DFT results

formula  symmetry  case  functional  result  experiment
Ba2TiO4  C2/m  -  r2SCAN  ΔHf -3.27 eV atom⁻¹  Ba2TiO4 (P21/c): formation enthalpy = -2243 kJ/mol
Na2Mn2Cl3F3  R32  -  r2SCAN  ρ_calc 2.98 g cm⁻³; decomposition energy (negative if stable) 33 meV per atom; crystal binding energy relative to isolated atoms 3.87 eV atom⁻¹  -
Ca3Al2Te2O12  P1, triclinic  -  r2SCAN  magnetic moment 0.00 μB per atom  -
KAs2Te  C2/c, monoclinic  -  HSE06  calculated energy gap 1.50 eV  -
K3SrTlSn3  Cc, monoclinic  -  r2SCAN  ρ_calc 4.22 g cm⁻³; decomposition energy (negative if stable) 52 meV per atom; crystal binding energy relative to isolated atoms 2.41 eV atom⁻¹  -
Cs2Pd3ZrF12  R-3m, rhombohedral  -  r2SCAN  ΔHf -2.49 eV atom⁻¹  -
Li5V3Te7O30  P1, triclinic  -  r2SCAN  ΔHf -1.56 eV atom⁻¹  -
TiVRh6  Fm-3m, cubic  -  r2SCAN  volume per atom 13.7 Å³/atom  -
Br2·H2O  Cmcm  -  HSE06  calculated energy gap 3.04 eV  -
PdCl2  Immm  -  r²SCAN+rVV10  magnetic moment 0.00 μB per atom  -
MnFeO(AsO4)  C2/c, monoclinic  -  r2SCAN  volume per atom 12.2 Å³/atom  -
LuZr2CuGa2  Cmcm, orthorhombic  nonmagnetic calculation  r2SCAN  bulk modulus K 102 GPa  -
RhSbO4  P-42_1m, tetragonal  -  r2SCAN  volume per atom 11.2 Å³/atom  -
MnTi2VO8  Cm, monoclinic  -  PBE  volume per atom 10.6 Å³/atom  -
URhPtGaSi  P4/nmm, tetragonal  -  r2SCAN  magnetic moment 0.00 μB per atom  -
copper iron sulfide  Pna2_1, orthorhombic  -  r2SCAN  volume per atom 18.1 Å³/atom  CuFeS2 (I-42d): volume = 18.22 Å³/atom (diffraction)